First-principles data

We ran HSE06 on dittmarite-type NH₄NiPO₄·H₂O and found that its optical dielectric constant is 2.66, its n is 1.63, its refractive index anisotropy (Δn) is 0.053, its optical reflectivity at photon energies below Eg is 0.057 and its αel is 9.66 Å³ per formula unit.
When germanium monosulfide in P2₁2₁2₁ is calculated with r²SCAN, the optical dielectric constant is 9.06, the ionic permittivity is 8.13, the n is 3.01, the refractive index anisotropy (Δn) is 0.053, the optical reflectivity at photon energies below Eg is 0.251 and the αel is 8.06 Å³ per formula unit. In the lab, GeS (Pnma) shows an electronic permittivity of 14.8 (along c) and a refractive index of 3.267 (at 589 nm).
When praseodymium gallate in Pnma is calculated with HSE06, the optical dielectric constant is 4.30, the n is 2.07, the refractive index anisotropy (Δn) is 0.035, the optical reflectivity at photon energies below Eg is 0.122 and the αel is 7.31 Å³ per formula unit.
When BaSrGeO₄ in P2₁2₁2₁ is calculated with r²SCAN, the optical dielectric constant is 3.39, the ionic permittivity is 12.3, the n is 1.84, the refractive index anisotropy (Δn) is 0.037, the optical reflectivity at photon energies below Eg is 0.088 and the αel is 11.6 Å³ per formula unit.
We ran r²SCAN on yttrium thiophosphate in I4₁/acd and found that its optical dielectric constant is 5.47, its ionic permittivity is 5.33, its n is 2.34, its refractive index anisotropy (Δn) is 0.086, its optical reflectivity at photon energies below Eg is 0.161 and its αel is 19.7 Å³ per formula unit.
We ran HSE06 on SrPO3F in P21/c and found that its optical dielectric constant is 2.45, its n is 1.56, its refractive index anisotropy (Δn) is 0.047, its optical reflectivity at photon energies below Eg is 0.048 and its αel is 6.36 Å³ per formula unit.
We ran HSE06 on MoSeS in P-3m1 and found that its optical dielectric constant is 12.0, its n is 3.46, its refractive index anisotropy (Δn) is 1.446, its optical reflectivity at photon energies below Eg is 0.304 and its αel is 10.9 Å³ per formula unit.
We ran r²SCAN+U and HSE06 on CrSiF₆ in P1̄ and found that its optical dielectric constant is 2.06, its ionic permittivity is 2.81, its n is 1.43, its refractive index anisotropy (Δn) is 0.017, its optical reflectivity at photon energies below Eg is 0.032 and its αel is 5.84 Å³ per formula unit.
When Ruddlesden–Popper Na₂La₂Ti₃O₁₀ is calculated with r²SCAN, the optical dielectric constant is 4.64, the ionic permittivity is 119, the n is 2.15, the refractive index anisotropy (Δn) is 0.164, the optical reflectivity at photon energies below Eg is 0.134 and the αel is 27.6 Å³ per formula unit.
When Tm₆UO₁₂ in R3̄ is calculated with r²SCAN, the optical dielectric constant is 4.15, the ionic permittivity is 10.6, the n is 2.04, the refractive index anisotropy (Δn) is 0.057, the optical reflectivity at photon energies below Eg is 0.117 and the αel is 31.1 Å³ per formula unit.
We ran HSE06 on palladium selenite in C2/m and found that its optical dielectric constant is 4.18, its n is 2.05, its refractive index anisotropy (Δn) is 0.290, its optical reflectivity at photon energies below Eg is 0.118 and its αel is 8.93 Å³ per formula unit.
We ran HSE06 on gadolinium cuprate in Cmce and found that its optical dielectric constant is 4.66, its n is 2.16, its refractive index anisotropy (Δn) is 0.257, its optical reflectivity at photon energies below Eg is 0.135 and its αel is 11.8 Å³ per formula unit. As measured, Gd2CuO4 (I4/mmm) has an electronic permittivity of 5.9 (single crystal, in the basal plane, 300 K, infrared reflectance).
When LiPdGaF₆ in P3̄1c is calculated with r²SCAN and HSE06, the optical dielectric constant is 2.46, the ionic permittivity is 3.59, the n is 1.57, the refractive index anisotropy (Δn) is 0.009, the optical reflectivity at photon energies below Eg is 0.049 and the αel is 8.00 Å³ per formula unit.
We ran HSE06 on orthorhombic manganese germanium nitride and found that its optical dielectric constant is 5.56, its n is 2.36, its refractive index anisotropy (Δn) is 0.030, its optical reflectivity at photon energies below Eg is 0.164 and its αel is 6.82 Å³ per formula unit.
When Sc₁₁Nb₃O₂₄ in P1 is calculated with r²SCAN, the optical dielectric constant is 4.84, the ionic permittivity is 25.7, the n is 2.20, the refractive index anisotropy (Δn) is 0.062, the optical reflectivity at photon energies below Eg is 0.141 and the αel is 57.9 Å³ per formula unit.
When MoPO4 in Cmcm is calculated with r²SCAN+U and HSE06, the optical dielectric constant is 3.51, the ionic permittivity is 3.39, the n is 1.87, the refractive index anisotropy (Δn) is 0.100, the optical reflectivity at photon energies below Eg is 0.092 and the αel is 7.72 Å³ per formula unit.
We ran r²SCAN on Ba₃GeO₅ in I4/mcm (remark: has imaginary modes) and found that its optical dielectric constant is 3.68, its n is 1.92, its refractive index anisotropy (Δn) is 0.001, its optical reflectivity at photon energies below Eg is 0.099, its αel is 17.5 Å³ per formula unit and its maximum polar LO phonon wavenumber is 774 cm-1. In the lab, Ba3GeO5 (tetragonal) shows a refractive index of 1.9 (at 589 nm, least principal value).
We ran HSE06 on indium(III) sulfide in Cmc2₁ and found that its optical dielectric constant is 5.97, its n is 2.44, its refractive index anisotropy (Δn) is 0.292, its optical reflectivity at photon energies below Eg is 0.176 and its αel is 17.7 Å³ per formula unit. In the lab, In2S3 (β, I41/amd) shows an electronic permittivity of 6.5 (300 K, n-type). In the lab, In2S3 (γ, P-3m1) shows a refractive index of 2.84 (300 K, Sb-doped).
We ran r²SCAN+U and HSE06 on cerium(III) bromide in P6₃/m and found that its optical dielectric constant is 4.08, its ionic permittivity is 6.38, its n is 2.02, its refractive index anisotropy (Δn) is 0.110, its optical reflectivity at photon energies below Eg is 0.114 and its αel is 15.2 Å³ per formula unit. As measured, it has a refractive index of 2.09 (at 380 nm).
We ran PBEsol+U on TaNb₃(PO₄)₆ in R3 (remark: has imaginary modes) and found that its optical dielectric constant is 3.52, its n is 1.88, its refractive index anisotropy (Δn) is 0.023, its optical reflectivity at photon energies below Eg is 0.093, its αel is 53.8 Å³ per formula unit and its maximum polar LO phonon wavenumber is 1227 cm-1.
When MnSbSe₂I in C2/m is calculated with HSE06, the optical dielectric constant is 9.20, the n is 3.03, the refractive index anisotropy (Δn) is 0.562, the optical reflectivity at photon energies below Eg is 0.254 and the αel is 23.6 Å³ per formula unit.
When orthorhombic potassium rhodanide is calculated with r²SCAN, the optical dielectric constant is 2.76, the ionic permittivity is 2.86, the n is 1.66, the refractive index anisotropy (Δn) is 0.219, the optical reflectivity at photon energies below Eg is 0.062 and the αel is 7.40 Å³ per formula unit. Experiment gives it a refractive index of 1.66 (at 589 nm).
When Mn₂Ti₃O₈ in C2/m is calculated with r²SCAN+U and HSE06, the optical dielectric constant is 4.71, the ionic permittivity is 28.8, the n is 2.17, the refractive index anisotropy (Δn) is 0.230, the optical reflectivity at photon energies below Eg is 0.136 and the αel is 19.5 Å³ per formula unit.
When Ba2GeS4 in Pnma is calculated with r²SCAN and r²SCAN+rVV10, the optical dielectric constant is 4.93, the ionic permittivity is 10.4, the n is 2.22, the refractive index anisotropy (Δn) is 0.108, the optical reflectivity at photon energies below Eg is 0.144 and the αel is 25.5 Å³ per formula unit.